Calculated properties

According to r²SCAN, Zr$_{4}$RuPd(112) surface in I422, #97 has a workfunction of 3.96 eV.
According to HSE06, as a correction to r2SCAN+U, the (010) surface of wolframite-type MgWO4 in P2/c (atoms: as cut, against: InP) has an IP (HSE06) of 7.13 eV and an electron affinity χ calculated with HSE06 of 2.27 eV.
According to RPBE, GdCo$_{3}$B$_{2}$(10$\bar{1}$1) surface in P6/mmm, #191 has a DFT (RPBE) adsorption energy for O* of -2.191 eV.
According to r²SCAN, Pd$_{6}$Te(0001) surface in R$\bar{3}$m, #166 has a workfunction of 4.70 eV.
According to a hydrogen-like model (on r2SCAN+rVV10's band mass), the $\mathrm{Cu_{i}}$ defect in ordered InAs$_{0.5}$P$_{0.5}$ in P$\bar{4}$m2, #115 (remark: a hydrogen-like estimate) has a donor ionization energy of 0.00 eV and a deepest defect level measured from the nearest band edge of 0.00 eV.
At the r2SCAN+U level, LiMn$_{4}$O$_{8}$ in Cm, #8 shows a shear modulus μ of 67 GPa and a Young's modulus E of 170 GPa.
According to r²SCAN, Cu$_{8}$Hg$_{4}$PdGe$_{3}$Te$_{8}$S$_{8}$ in Imm2, #44 has a volumetric mass density of 6.32 g/cm^3, a formation energy with respect to competing phases of 119 meV/atom, an energy of cohesion of 3.02 eV atom⁻¹ and a Fermi-level density of states of 0.24 per eV per atom.
According to r²SCAN, the $\mathrm{Zn_{i}}$ defect in Mg$_{3}$BN$_{3}$ in P6$_{3}$/mmc, #194 (remark: may include the filling of a band) has a binding energy E$_{b}$ of one inserted Zn atom of -3.56 eV and a single-Zn insertion potential of -1.78 V.
At the r²SCAN level, CaPdTeO$_{6}$ in P$\bar{3}$1c, #163 shows a shear modulus μ of 56 GPa and a Young's modulus E of 145 GPa.
According to PBEsol, LiCu$_{2}$Sn(10$\bar{1}$0) surface in P6$_{3}$/mmc, #194 has a workfunction of 3.31 eV.
According to HSE06, double perovskite Ba$_{2}$LuSbO$_{6}$ has a calculated minimum direct band gap of 5.46 eV.
According to DD-RSH-CAM, β-NaFeO2-type ZnGeN$_{2}$ has a calculated DD-RSH-CAM band gap of 3.81 eV. In the lab, it shows a band gap of 3.42 eV (powder).
According to r²SCAN, Zr$_{3}$GeN in Cmcm, #63 has a magnetic moment per atom of 0.00 Bohr magnetons per atom.
According to r²SCAN, Hf$_{4}$C$_{3}$(31$\bar{1}$) surface in C2/m, #12 (remark: on (31−1), O next to Hf, H to C) has a r²SCAN co-adsorption energy of adjacent H$_{2}$O fragments of -1.90 eV.
At the PBEsol level, CaMgSi(001) surface in Pnma, #62 shows a workfunction of 2.60 eV.
According to r²SCAN, Nb$_{54}$B in P4/mmm, #123 (no spin) has a formation energy per atom of 0.00 eV atom⁻¹.
At the RPBE level, the (111) surface of L12 Cu3Ag in Pm-3m shows a surface energy σ of 0.89 J m-2.
According to r²SCAN, NaBi5Nb4O18 in Cm has a B$_{0}$ of 68 GPa.
At the r2SCAN+rVV10 level, CsZr$_{2}$I$_{9}$ in P2/c, #13 shows a magnetic moment per atom of 0.00 Bohr magnetons per atom.
According to RPBE, MnCo$_{3}$(110) surface in Fm$\bar{3}$m, #225 (slab: large) has a DFT (RPBE) adsorption energy for O* of -0.433 eV, a RPBE E$_{ad}$(OOH) of 3.13 eV and an energy of adsorption of O minus that of OOH using the Hammer–Hansen–Nørskov revised PBE (RPBE) functional of -3.56 eV.
At the r²SCAN level, Tl$_{2}$Cu$_{2}$SnS$_{4}$(010) surface in Ibam, #72 shows a surface energy σ of 0.24 J m-2.
According to HSE06, FeGaO4 in P21/c has a calculated energy gap of 1.13 eV.
According to r²SCAN, MgZn7O8 in P3m1 has a CB to CB+1 separation ΔE at the CBM k-point of 4.55 eV, a smallest energy separation to the next band among states near the valence band maximum of 0.00 eV, a hole effective mass in the lightest direction of 1.76 m0, a highest hole effective mass in any crystal direction of 3.07 m0, a magnitude of the exchange splitting of the valence band edge of 0.00 eV and an energy separation between the highest and second-highest valence bands at the VBM k-point of 0.00 eV.
At the r2SCAN+rVV10 level, the (111) surface of AgBiOS in P4/nmm shows a surface energy σ of 0.82 J m-2.